First-principles data

orthorhombic LiSrBi (space group Pnma) / hybrid DFT (HSE06) / lattice thermal conductivity (LTC) along the highest-LTC direction, HSE06-BTE, 300 K 2.88 W/mK
pyrochlore Y2Ti2O7 (space group Fd-3m), gap: HSE06, wavelength: 589, thickness: 500 / r2SCAN with independent particles and HSE06's gap, at 589 nm / n at 589 nm (for ħω < direct Eg) 2.24 / optical birefringence at λ = 589 nm (provided ħω is below the direct bandgap) 0.000
monoclinic NbO(AsO4) (space group Cc) / DFT (r2SCAN) / average volume per atom 13.7 A^3/atom
rhombohedral ordered AgI0.8Cl0.2 (space group R3m) / DFT (r2SCAN) / ΔEf -0.35 eV/atom
tetragonal Cu2BeGeS4 (space group I-42m) / HSE06, of the electrons alone, at long wavelengths / birefringence δ 0.119 / refractive index 2.530
orthorhombic ScNbO4 (space group Cmmm) / DFT (r2SCAN) / magnetic moment per atom 0.00 μB/atom
K2SiN2 (space group Ibam), temperature: 300 / hybrid DFT (HSE06) / component of the lattice thermal conductivity tensor along c at room temperature (DFT-HSE06, BTE) 19.19 W/mK
tetragonal CuHg2AlS4 (space group I-4) / HSE06, with r2SCAN's spin-orbit correction / calculated photodiode Eg 1.35 eV
orthorhombic LiTiO(PO4) / hybrid DFT (HSE06) / highest Γ-point phonon frequency without LO–TO splitting (HSE06) 1163 cm-1 / absolute Raman efficiency of the dominant line above 50 cm⁻¹ at the HSE06 level 564.8 10⁻⁹ per cm and steradian / sum of HSE06 scattering efficiencies of all Raman peaks above 50 cm⁻¹ excluding longitudinal optical phonons 1152.8 10⁻⁹ per cm and steradian / strongest-peak-to-total Raman area ratio A_peak/A_total (HSE06) 49 % / HSE06 Raman shift of the most intense line 761 cm-1
(013) orthorhombic Mg2Pd2Ga surface (space group Immm) / DFT (r2SCAN) / vacuum work function 3.94 eV
tetragonal Ag2HgGeTe4 (space group I-42m) / hybrid DFT (HSE06) / calculated Eg^dir 0.23 eV
monoclinic AgGaSeS (space group Cc) / strained cells' levels (r2SCAN, without spin-orbit coupling) / electron deformation potential 5.7 eV
Tb2OSeF2 (space group P63/m) / DFT (r2SCAN) (remark: 4f levels left out) / calculated Eg^dir 3.33 eV
(11-23) hexagonal CaLaZn10 surface (space group P6/mmm) / DFT (r2SCAN) / surface energy 1.13 J m-2
cubic Ba3MoO6 (space group Fm-3m) / DD-r2SCANH with spin-orbit coupling / calculated bandgap 4.20 eV
trigonal SrZn2Sb2 (space group P-3m1) / r2SCAN+rVV10, at 300 K with vibrations / phonon-corrected volume V at room temperature from the r2SCAN meta-GGA 27.14 A^3/atom [observed: volume 27.06 Å³/atom (diffraction)]
(110) tetragonal AgCdAlTe3 surface (space group I-42d) / DFT (r2SCAN) / E_vac − E_VBM 5.59 eV
cubic Zr2RhCu (space group Fm-3m) / r2SCAN+rVV10 / ΔEf -0.44 eV/atom
rhombohedral ZnInAsTe (space group R3m) / r2SCAN, on the structure from r2SCANh, of the electrons alone, at long wavelengths / n (r²SCAN) 3.205 / birefringence Δn (r2SCAN) 0.042
rhombohedral Y6TeO12 (space group R-3) / Boltzmann equation in r2SCAN / relative coherence contribution to the lattice thermal conductivity at room temperature (BTE, r2SCAN) 6.00 % / max/min LTC anisotropy at room temperature (DFT-r2SCAN + BTE) 1.31 / lattice contribution to the thermal conductivity along the least conducting axis at room temperature, calculated by solving the BTE with the r²SCAN functional 5.90 W/mK / mean relative phonon linewidth at room temperature (r2SCAN) 1.6 % / directionally averaged lattice contribution to the thermal conductivity at room temperature (DFT, r2SCAN) 6.5 W/mK
rock salt KCl (space group Fm-3m) / hybrid DFT (HSE06) / calculated bandgap 6.60 eV [observed: band gap 8.5 eV]
orthorhombic SrIrO3 / DFT (r2SCAN) / width of the transparency window above the lowest plasmon 0.00 eV / width of the photon-energy interval showing hyperbolic behaviour 0.00 eV / chroma C* 2 / CIE 1976 lightness (L*) 64.7 / color coordinate a* 1 / b* 2
trigonal ordered AlSe0.5S0.5 (space group P3m1) / r2SCAN with independent particles and HSE06's gap, at long wavelengths / independent-particle birefringence Δn in the long-wavelength limit 0.194 / static refractive index in the independent-particle approximation 2.89
hexagonal Li2BaPb3 (space group P6/mmm) / DFT (r2SCAN) / average volume per atom 28.5 A^3/atom
(110) orthorhombic Cd3Zr2O7 surface (space group Cmc21) / DFT (r2SCAN) / surface energy 1.08 J m-2
tetragonal CoHf2N2 (space group I4/mmm) / DFT (r2SCAN) / B0 257 GPa
tetragonal La2O2Te (space group I4/mmm) / DFT (r2SCAN) / average volume per atom 22.4 A^3/atom [observed: volume 22.26 Å³/atom (diffraction)]
(111) cubic CoOs3 surface (space group Pm-3m), NM calculation / DFT (r2SCAN) / vacuum work function 5.27 eV
cubic Cu6TaNbSe8 (space group F-43m) / DFT (r2SCAN) / max. principal κL (300 K, BTE, r2SCAN) 5.76 W/mK
hexagonal HgMoN2 (space group P63mc) / r2SCANh / calculated bandgap 0.00 eV
Sc2ZrCo9 (space group R-3m), (10-11) surface / DFT (r2SCAN) / surface energy 2.12 J m-2
Lu2AuHg (space group Fm-3m) / DFT (r2SCAN) / ΔEf -0.71 eV/atom